Calculated properties

| formula | space group | case | functional | remark | result | experimental value |
|---|---|---|---|---|---|---|
| perovskite gadolinium scandium oxide | - | -2% uniaxial strain along [001] | PBEsol | - | highest spin moment of any atom 6.846 μB; E_strain 3.274 meV atom⁻¹; applied uniaxial stress (σ > 0 for tension) -4.168 GPa | - |
| monoclinic MoGaOCl4 | C2 | - | TASK | - | highest spin moment of any atom 0.971 μB | - |
| monoclinic nickel tungsten oxide | - | +3% biaxial strain in the (100) plane | PBEsol | not the ground state | highest spin moment of any atom 1.540 μB; E_strain 16.38 meV atom⁻¹; mean biaxial stress (tension positive) 8.368 GPa | NiWO4 (P2/c): ordered moment 2.25 μB (for Ni, by neutron diffraction, on a single crystal) |
| tetragonal iron dioxide | P4_2nm | +1.6% uniaxial strain along [100] | WC | - | highest spin moment of any atom 1.422 μB | - |
| trigonal Mn2Ga2S5 | P-3m1 | - | HSE06 | not the ground state | highest spin moment of any atom 4.545 μB | - |
| tetragonal gadolinium sulfofluoride | P4/nmm | - | PBEsol+U | - | highest spin moment of any atom 6.863 μB | - |
| tetragonal Ba2V2Se2OF2 | I4/mmm | +0.75% uniaxial strain along [100] | HSE06 | not the ground state | highest spin moment of any atom 2.395 μB; E_strain 0.417 meV atom⁻¹; applied uniaxial stress (σ > 0 for tension) 0.905 GPa | - |
| tetragonal gadolinium orthovanadate | P4/nbm | -2% uniaxial strain along [110] | PBEsol+U | - | highest spin moment of any atom 6.848 μB | - |
| trigonal ordered Cd0.5Hg0.5MnTe2 | P3m1 | on the lattice of CdHgZn2Te4 | SCAN | - | highest spin moment of any atom 4.444 μB | - |
| MnS2 | R-3m | +3.6% biaxial strain in the (0001) plane, other dimensions held | r2SCAN+rVV10 | - | highest spin moment of any atom 3.251 μB; E_strain 23.67 meV atom⁻¹; mean biaxial stress (tension positive) 4.807 GPa | unstrained MnS2 (Pa-3): ordered moment 5 μB (for Mn, 4.2 K) |
| monoclinic Na2AuCoO4 | Cm | -0.75% biaxial strain in the (100) plane | WC | - | highest spin moment of any atom 1.522 μB | - |
| L12 Pt3Ni | Pm-3m | - | LDA | - | highest spin moment of any atom 0.680 μB | - |
| rhombohedral sodium manganese trichloride | R-3 | +1.5% biaxial strain in the (11-20) plane | r2SCAN+rVV10 | - | highest spin moment of any atom 4.585 μB | - |
| tetragonal oxygen | P4_2/mnm | at 3 GPa | r2SCAN+SOC | - | highest spin moment of any atom 0.830 μB; largest magnitude of the atomic orbital moment μ_L 0.001 μB | - |
| TbAgTe2 | P-421m | - | r2SCANh | - | highest spin moment of any atom 6.009 μB | - |
| orthorhombic MgV2O5 | Cmcm | - | LDA | - | highest spin moment of any atom 0.967 μB | - |
| Cs2MoF5 | P4/mmm | - | LDA | not the ground state | highest spin moment of any atom 1.960 μB | - |
| monoclinic CrGaV2O8 | C2/m | - | rVV10 | - | highest spin moment of any atom 2.695 μB | - |
| cubic Ni2SnO4 | Fd-3m | - | HSE06 | not the ground state | highest spin moment of any atom 1.742 μB; VRH Poisson's ratio 0.346; polycrystalline longitudinal sound velocity 6.465 km s⁻¹; polycrystalline transverse sound velocity 3.136 km s⁻¹; Debye temperature from elastic constants 470.3 K | - |
| rhombohedral KY2FeO6 | R-3 | - | PBEsol+SOC | - | highest spin moment of any atom 2.321 μB; largest magnitude of the atomic orbital moment μ_L 0.002 μB | - |
| rhombohedral NaGdSe2 | R-3m | -2.4% biaxial strain in the (0001) plane, other dimensions held | HSE06 | - | highest spin moment of any atom 7.032 μB; E_strain 11.13 meV atom⁻¹; mean biaxial stress (tension positive) -2.981 GPa | - |
| tetragonal Ba2CrNbS4O2 | I4/mmm | - | r2SCAN+SOC | not the ground state | highest spin moment of any atom 2.866 μB; largest magnitude of the atomic orbital moment μ_L 0.021 μB | - |
| Ba2Er2O5 | C2/m | +2.25% biaxial strain in the (010) plane | HSE06 | - | highest spin moment of any atom 2.961 μB | - |
| FeWF6 | Fm-3m | - | r2SCAN | - | highest spin moment of any atom 3.804 μB | - |